rock-salt AgCl (Fm-3m): theory against experiment

Lattice constant a
- calculated, LDA: 5.355 Å
- calculated, vdW-DF3-opt2: 5.512 Å
- calculated, GGA-PBE: 5.606 Å
- calculated, GGA-PBEsol: 5.445 Å
- calculated, r²SCAN: 5.541 Å
- calculated, RPBE: 5.768 Å
- calculated, HSE06+D3: 5.491 Å
- calculated, PBE0: 5.601 Å
- calculated, r²SCANh: 5.552 Å
- calculated, revPBE: 5.722 Å
- calculated, rVV10: 5.592 Å
- calculated, HSE: 5.606 Å
- calculated, AM05: 5.484 Å
- calculated, r²SCAN+rVV10: 5.499 Å
- expt.: 5.54 Å
- expt.: 5.547 Å (sodium chloride structure)

Density
- calculated, LDA: 6.2 g/cm³
- calculated, GGA-PBE: 5.403 g/cm³
- calculated, PBE0: 5.42 g/cm³
- calculated, rev-vdW-DF2: 5.62 g/cm³
- calculated, r²SCAN: 5.58 g/cm³
- calculated, r²SCAN+rVV10: 5.72 g/cm³
- calculated, HSEsol: 5.78 g/cm³
- calculated, GGA-PBEsol: 5.897 g/cm³
- calculated, vdW-DF-cx: 5.78 g/cm³
- calculated, HSE: 5.4 g/cm³
- expt.: 5.55 g/cm³ (chlorargyrite)

Bulk modulus
- calculated, revPBE: 32.89 GPa
- calculated, PBE+D3: 50.2 GPa
- calculated, HSE: 41.6 GPa
- calculated, PBE0: 42.7 GPa
- calculated, revTPSS: 49.6 GPa
- calculated, PET-OMAD-S (machine-learned potential): 53.41 GPa
- calculated, MS2: 49.2 GPa
- calculated, GGA-PBE: 42.25 GPa
- calculated, r²SCAN, Reuss's bound at 300 K: 44.7 GPa
- calculated, GGA-PBEsol: 57.09 GPa
- calculated, r²SCAN: 50.86 GPa
- calculated, PET-OMat-S (machine-learned potential): 41.64 GPa
- calculated, LDA: 69.69 GPa
- calculated, r²SCAN+D3: 54.2 GPa
- expt.: 43.4 GPa (295 K, calculated from measured elastic constants)
- expt.: 44 GPa (adiabatic)
- expt.: 44.19 GPa (rock salt, single crystal, 293 K, adiabatic, ultrasonic pulse)
- expt.: 44.1 GPa

Poisson's ratio
- calculated, rVV10: 0.42
- calculated, RPBE: 0.436
- calculated, vdW-DF2: 0.402
- calculated, r²SCAN: 0.422
- calculated, LDA: 0.439
- calculated, BEEF-vdW: 0.403
- calculated, PBE+D3: 0.417
- calculated, HSE06+D3: 0.412
- calculated, PET-OMat-S (machine-learned potential): 0.412
- calculated, PBE0: 0.408
- calculated, GGA-PBE: 0.423
- calculated, r²SCAN+D3: 0.425
- calculated, HSE: 0.407
- calculated, GGA-PBEsol: 0.435
- expt.: 0.41 (cerargyrite)
- expt.: 0.414 (isotropic average of measured elastic constants)
- expt.: 0.415 (rock salt, 293 K, Hill average of single-crystal constants, ultrasonic pulse)
- expt.: 0.4 (face centered cubic)

Debye temperature
- calculated, revTPSS: 111 K
- calculated, LDA: 150.7 K
- calculated, GGA-PBEsol: 142.9 K
- calculated, PBE0: 150 K
- calculated, LAK: 152 K
- calculated, HSE: 148 K
- calculated, BEEF-vdW: 140 K
- calculated, r²SCAN+D3: 145 K
- calculated, vdW-DF-cx: 132 K
- calculated, HSE06+D3: 158 K
- calculated, optB88-vdW: 145 K
- calculated, PBE+D3: 151.5 K
- calculated, GGA-PBE: 136 K
- calculated, r²SCAN: 147 K
- expt.: 161 K (single crystal, from elastic constants)

Formation energy
- calculated, revTPSS: -0.326 eV/atom
- calculated, PBE+D3: -0.484 eV/atom
- calculated, rVV10: -0.599 eV/atom
- calculated, GGA-PBE: -0.451 eV/atom
- calculated, vdW-DF3-opt2: -0.552 eV/atom
- calculated, r²SCAN+D3(BJ): -0.636 eV/atom
- calculated, r²SCAN: -0.637 eV/atom
- calculated, HSE: -0.597 eV/atom
- calculated, HSE06+D3: -0.602 eV/atom
- calculated, PET-MAD (a learned potential that was trained on r²SCAN), at its own relaxed structure and not DFT's: -0.638 eV/atom
- calculated, PBE0: -0.608 eV/atom
- calculated, LDA: -0.507 eV/atom
- calculated, GGA-PBEsol: -0.418 eV/atom
- calculated, BLYP: -0.523 eV/atom
- expt.: -127 kJ/mol, or -0.6581 eV/atom (formation enthalpy, 298.15 K)